Computed values

1. LaAgPbSb (space group #129), (110) plane strained biaxially by +3%: PBE volume 29 Å³/atom
2. SiO2 (space group #198): PBE+D3(BJ) volume 14 Å³/atom; vs lab value: volume 15.29 Å³/atom (diffraction)